* Ba2AgCu in R3m, neutral Ag vacancy, 28-atom cell: r²SCAN average outward breathing displacement of the defect's nearest neighbours 0.124 Å, largest displacement of a host atom 0.124 Å
* Ca1 Ge1 N1 in P4/nmm, tetragonal, neutral vacant calcium site, 24-atom supercell, elemental reference states: optB88-vdW (remark: doubtful: it includes the strain energy of another functional's geometry) E_f 3.78 eV
* Si3CGe2 in Cm, neutral Si vacancy (site 1 of 3), 36-atom cell: r²SCAN (remark: doubtful: the result may have an error that comes from the set-up or the analysis) average outward breathing displacement of the defect's nearest neighbours 0.339 Å
* G-phase MnAl12, aluminum-site cobalt, Co doping level: 8.33%: r²SCAN lattice parameter along the a axis 7.311 Å, average distance from the dopant site to its 11 nearest neighbors 2.661 Å, change in cell volume per atom -4.099 %
* Pt4 Rh3 Ru2 in C2/m, monoclinic, (1 0 0) surface plane, 5.5-Å-thick slab: r²SCAN+SOC workfunction 4.98 eV
* C3 Fe1 La3 in Cmcm, orthorhombic, (0 0 1) surface plane, 8.2-Å-thick slab: GGA-PBEsol workfunction 2.87 eV
* Al5 In1 N4 P2 in Cm, monoclinic: HSE D(E) averaged from about 0.4 eV below to about 0.4 eV above E_F 0.027 states/eV per atom
* La1 P2 Rh2 in I4/mmm, tetragonal, (1 0 0) surface plane, 8.3-Å-thick slab: BEEF-vdW workfunction 4.24 eV
* Br2 Cs1 I1 in R-3m, rhombohedral: HSE volume per atom 42.6 Å3/atom
* In3 Pd7 in C2/m, monoclinic: MACE-MPA-0 (machine-learned potential) bulk elastic modulus 124 GPa
* Ag2 Br1 Cl1 in Fmm2, orthorhombic, (0 1 0) surface plane, 17.7-Å-thick slab: MGGAC E_vac − E_CBM 4.14 eV
* Ni2 Pt1 Ru1 in I-4m2, tetragonal, (1 0 0) surface plane, 3.6-Å-thick slab: r²SCAN workfunction 5.06 eV
* Mo1 O6 V3 in R3, rhombohedral, oxygen-site sulfur (site 2 of 2), 1 out of 24: r²SCAN (remark: doubtful) lattice parameter along the a axis 5.028 Å, cell length c 14.41 Å, average distance from the dopant site to its 4 nearest neighbors 2.255 Å, change in cell volume per atom 2.522 %
* O8 Sr3 V2 in R-3m, rhombohedral, strontium-site sodium (10-fold site), 1 out of 6: MS0 calculated widest band gap in the vicinity of the Fermi level 3.662 eV, calculated highest occupied to lowest unoccupied eigenvalue gap 0.000 eV [experiment: undoped O8 Sr3 V2 (R-3m): band gap 3.45 eV (powder, 295 K, UV-visible diffuse reflectance)]
* Ti1 W3 in R-3m, rhombohedral, tungsten-site rhenium, 1 out of 24: HSE D(E) averaged from about 0.4 eV below to about 0.4 eV above E_F 0.607 states/eV per atom
* Cr1 Ni3 Pt1 in C2/m, monoclinic, (1 0 0) surface plane, 12.7-Å-thick slab: r²SCAN workfunction 4.47 eV
* Ta5 W2 in R-3m, rhombohedral, (0001) surface plane, 6.5-Å-thick slab: HSE D(E) averaged from about 0.2 eV below to about 0.2 eV above E_F 0.965 states/eV per atom
* As1 Ga1 In5 P5 in Pmm2, orthorhombic, neutral vacant indium site (site 3 of 5), 24-site supercell: M06-SX (remark: doubtful) cell spin magnetic moment 0.251 μ_B, largest single-site spin moment (m_max) 0.031 μ_B
* Co3 Cu2 Ni2 in R3m, rhombohedral, cobalt-site aluminum (next to 9 Co and 3 Ni), Al doping level: 16.7%: PBEsol+DMFT largest screened d-shell local moment in the paramagnetic phase 1.045 μ_B, largest instantaneous d-electron local moment 1.680 μ_B
* C1 Hf2 N2 Ti1 in P-3m1, trigonal, hafnium-site tin, 1 out of 8: r²SCAN lattice parameter along the a axis 3.178 Å, cell length c 7.732 Å, average distance from the dopant site to its 6 nearest neighbors 2.274 Å, change in cell volume per atom 0.704 %
* Pd1 Y1 Zn1 in P31m, trigonal: vdW-DF-cx D(E) averaged from about 0.4 eV below to about 0.4 eV above E_F 0.651 states/eV per atom
* Cu1 Hf1 Zn1 in P-62m, hexagonal, (10-10) surface plane, 17.5-Å-thick slab: r²SCAN D(E) averaged from about 0.2 eV below to about 0.2 eV above E_F 0.671 states/eV per atom
* Ge1 Li2 O2 S1 in Cc, monoclinic: GGA-PBEsol volume per atom 13.0 Å3/atom
* Pd4 Ru1 Ti3 in P4/mmm, tetragonal: PET-OMAD-S (machine-learned potential) ΔE_f -0.64 eV/atom